Task: estimate the r2SCAN result for TaMo2N3 in #164 ((10-10) in-plane biaxial strain of +1.5%).
Answer: density of states within about 0.4 eV of the Fermi level 0.415 states/eV per atom

Q: What does revPBE give for Ni3P in #82?
A: The density of states within about 0.4 eV of the Fermi level is 0.666 states/eV per atom.

Task: estimate the SCAN result for Hf6C5 in C2/m.
Answer: density of states within about 0.4 eV of the Fermi level 0.210 states/eV per atom

Q: What does PBE give for HfNb3O8 in #12?
A: The density of states within about 0.4 eV of the Fermi level is 0.528 states/eV per atom.

Q: What does PBEsol give for W3VS5Se3 in #156 ((0001) in-plane biaxial strain of +2%)?
A: The density of states within about 0.4 eV of the Fermi level is 0.172 states/eV per atom, the spin polarisation near the Fermi level is -19.81 % and the largest spin moment on one atom is 0.913 μB.

Task: estimate the r²SCAN+D3(BJ) result for As8Te9 in R-3m.
Answer: density of states within about 0.4 eV of the Fermi level 0.155 states/eV per atom

Task: estimate the LDA (VWN) result for Nb2CN in #227.
Answer: density of states within about 0.4 eV of the Fermi level 0.367 states/eV per atom

Q: What does LDA give for Ni3B in #62?
A: The density of states within about 0.4 eV of the Fermi level is 0.828 states/eV per atom.

Task: estimate the RPBE result for NbZrTi2O8 in #25 (remark: doubtful).
Answer: density of states within about 0.4 eV of the Fermi level 0.353 states/eV per atom

Task: estimate the LDA result for Co3NiSi8 in R-3m (-2% biaxial strain in the (0001) plane).
Answer: density of states within about 0.4 eV of the Fermi level 0.252 states/eV per atom, energy relative to the unstrained cell 11.54 meV/atom and mean in-plane stress, positive in tension -7.694 GPa

Task: estimate the PBEsol result for Sr3Tc2O8 in R-3m.
Answer: density of states within about 0.4 eV of the Fermi level 0.743 states/eV per atom

Q: What does PBE give for TaSi5C6 in #156?
A: The density of states within about 0.4 eV of the Fermi level is 0.212 states/eV per atom.

Q: What does LDA (VWN) give for WNb3S8 in #187 (remark: doubtful)?
A: The density of states within about 0.4 eV of the Fermi level is 0.519 states/eV per atom.

Task: estimate the PBE result for VMn2Al in #131 (remark: doubtful).
Answer: density of states within about 0.4 eV of the Fermi level 0.740 states/eV per atom, largest spin moment on one atom 1.381 μB and energy relative to the Fm-3m order 36.52 meV/atom
As measured, VMn2Al (Fm-3m) has an ordered moment of 1.5 μB (for Mn, give or take 0.3, by neutron diffraction).

Q: What does PBE+D3(BJ) give for CuInI4 in #164 (remark: doubtful)?
A: The density of states within about 0.4 eV of the Fermi level is 0.785 states/eV per atom.

Task: estimate the PBE result for TiW2NbO8 in Pmmm.
Answer: density of states within about 0.4 eV of the Fermi level 0.496 states/eV per atom, shear modulus (Hill average) 107.0 GPa, Young's modulus (Hill average) 280.9 GPa, Poisson's ratio (Hill average) 0.312, longitudinal speed of sound in a polycrystal 7.123 km/s and transverse speed of sound in a polycrystal 3.721 km/s